crystal; symmetry; system; method; remark; result; experiment
ordered Ta0.5Nb0.5Te2.5Se1.5; P1, No. 1; -; DFT (r2SCAN); -; volume 27.5 Å³ per atom; -
ordered TiSi0.5Ge0.5; P2/m, No. 10; point defect Zn_{Ge}, biaxially strained by +1.5% in the ordered crystal's own (001) plane, 1 out of 6; DFT-PBE; doubtful: it includes the strain energy of another functional's geometry; substitution energy 0.21 eV; -
intermetallic TiCd; P4/nmm, No. 129; -; PET-OMat-S (machine-learned potential); -; volume 19.3 Å³ per atom; volume = 18.88 Å³/atom (diffraction)
barium silver antimonide (Ba2AgSb); Fm-3m, No. 225; (110) surface, 11.6 Å slab; DFT-PBE; -; electron affinity 2.65 eV; -
intermetallic Na2Zn(101) surface; I4/mcm, No. 140; 11.2 Å slab; DFT (r2SCAN); -; density of states within about 0.2 eV of the Fermi level 0.473 states/eV per atom; -
PbF2; Fm-3m; (111) surface, 3.5 Å film; rSCAN; -; ionization potential 7.17 eV; -
C; Fd-3m; (110) surface, 13.8 Å film, hydrogen-capped; DFT-PBEsol; -; ionization potential 2.98 eV; -
SnSb2Te4; -; two-dimensional crystal; DFT (LDA); -; electron affinity 4.46 eV; -